DFT results

Within GGA-PBEsol, zeta-Nb2O5 is found to have a calculated band gap E_g of 2.60 eV. Experiment gives Nb2O5 (orthorhombic T-phase, Pbam) a band gap of 3.42 eV (powder, UV-vis spectroscopy).
Pt2Ti13N12 [R-3m] was studied in r2SCAN meta-GGA, where its bulk modulus equals 277 GPa.
Within r2SCAN meta-GGA, the (110) facet of Zn2NCl [Pna21] is found to have a surface formation energy of 0.71 J/m2.
Li3Cu3Zn2Al6SeS13 [P1] was studied in HSE06 hybrid DFT, where its calculated band-gap energy (incl. SOC) equals 3.02 eV and its E_hull (compound itself excluded from the hull) equals 42 meV atom⁻¹.
SmMgSi [P-62m] was studied in r2SCAN meta-GGA, where its crystallographic density D_x equals 4.99 g/cc, its E_hull (compound itself excluded from the hull) equals 78 meV atom⁻¹ and its N(E_F) equals 0.36 per eV per atom.
Within the study of adsorption in HSE06+D4 (starting from r2SCAN's structures), the (10-10) facet of LaAg5 [P6/mmm] is found to have an E_ads(H) from HSE06+D4 of -0.87 eV, an E_ads of CO (HSE06+D4) of -1.77 eV and a ΔΔE_ads(H − CO) with the D4-corrected HSE06 hybrid functional of 0.90 eV.
Within r2SCAN meta-GGA, the (21-31) facet of ThB2 [P6/mmm] is found to have a surface formation energy of 1.89 J/m2.
Tl3In5S8 [Cc] was studied in r2SCAN meta-GGA, where its elastic shear modulus equals 9 GPa and its Young modulus equals 23 GPa.
Within r2SCAN meta-GGA, double perovskite LiLa2TaO6 is found to have a magnetization M of 0.00 μB/atom.
The (010) surface of CaCoSi2 [Pbcm] (no spin) was studied in r2SCAN meta-GGA, where its surface formation energy equals 1.15 J/m2.
Within r2SCAN meta-GGA, Ga36AsN35 [Pm] is found to have an E_f of -0.61 eV atom⁻¹.
Within r2SCAN+U with 3.3 eV on Co, Sr2CoUO6 [P21/c] (u: Co 3.3) is found to have an overpotential for the oxygen evolution reaction (OER) of 0.68 V, a free energy change from *OH to *O of 1.91 eV and an OH adsorption free energy of 0.66 eV.
YAgCdF6 [P-6] was studied in r2SCAN meta-GGA, where its crystallographic density D_x equals 6.25 g/cc, its E_hull (compound itself excluded from the hull) equals 6 meV atom⁻¹ and its cohesive energy equals 4.54 eV atom⁻¹.
The (011) surface of PtRuP8F24 [Cmm2] was studied in r2SCAN+rVV10, where its surface formation energy equals 0.10 J/m2.
TmZrGa4 [I-4m2] was studied in r2SCAN meta-GGA, where its crystallographic density D_x equals 8.01 g/cc, its E_hull (compound itself excluded from the hull) equals 93 meV atom⁻¹ and its N(E_F) equals 0.37 per eV per atom.
Within the study of adsorption in HSE06 (starting from r2SCAN's structures), the (01-12) facet of RuIrF6 [R-3] (slab: large) is found to have a hydrogen adsorption energy calculated with the HSE06 hybrid functional of -1.20 eV.